At the PET-OMat-S (machine-learned potential) level, a 2D sheet of Ga₂SeS (remark: without LO-TO splitting) shows a highest phonon wavenumber at q = 0 (without LO–TO splitting) of 320 cm-1.
At the DFT-PBE level, AgLiClBr (P4/mmm, #123) (remark: without LO-TO splitting) shows a highest phonon wavenumber at q = 0 (without LO–TO splitting) of 151 cm-1.
At the r²SCAN+D4 level, wurtzite AlN (P63mc) (at 6 GPa) (remark: without LO-TO splitting) shows a highest phonon wavenumber at q = 0 (without LO–TO splitting) of 767 cm-1. In the lab, AlN (F-43m) shows a highest zone-centre phonon of 646 cm⁻¹ (film, infrared spectroscopic ellipsometry).
At the DFT-PBEsol level, Ge₃C (P-4m2, #115) (remark: without LO-TO splitting) shows a highest phonon wavenumber at q = 0 (without LO–TO splitting) of 548 cm-1.
At the DFT-PBE level, lithium nitride (Li₃N) (P6/mmm, #191) (under biaxial strain of +1% in the (0001) plane) (remark: without LO-TO splitting) shows a highest phonon wavenumber at q = 0 (without LO–TO splitting) of 671 cm-1.
According to PET-OMAD-S (machine-learned potential), LaSc2S4I (P4/mmm) (remark: without LO-TO splitting) has a highest phonon wavenumber at q = 0 (without LO–TO splitting) of 303 cm-1.
According to SevenNet-0 (machine-learned potential), InAlBiScO₆ (R3, #146) (remark: without LO-TO splitting) has a highest phonon wavenumber at q = 0 (without LO–TO splitting) of 599 cm-1.
According to DFT (r2SCAN), intermetallic TiFe (Pm-3m, #221) ((001)-plane biaxial strain: +3.6%, cell clamped out of plane) (remark: without LO-TO splitting) has a highest phonon wavenumber at q = 0 (without LO–TO splitting) of 228 cm-1.
According to PET-OMat-S (machine-learned potential), Pb₅S₃Te₂ (I-4m2, #119) (remark: without LO-TO splitting) has a highest phonon wavenumber at q = 0 (without LO–TO splitting) of 209 cm-1.
According to PET-OMat-S (machine-learned potential), WLaSrRbO₆ (F-43m, #216) (remark: without LO-TO splitting) has a highest phonon wavenumber at q = 0 (without LO–TO splitting) of 825 cm-1.
At the PET-OMAD-S (machine-learned potential) level, Al₂CS (R3m, #160) (ε_[1-100] = +1%, uniaxial) (remark: without LO-TO splitting) shows a highest phonon wavenumber at q = 0 (without LO–TO splitting) of 726 cm-1.
At the DFT-PBEsol level, CdZnTe₂ (cadmium zinc telluride) (P-4m2, #115) (ε_[100] = -1%, uniaxial) (remark: without LO-TO splitting) shows a highest phonon wavenumber at q = 0 (without LO–TO splitting) of 174 cm-1.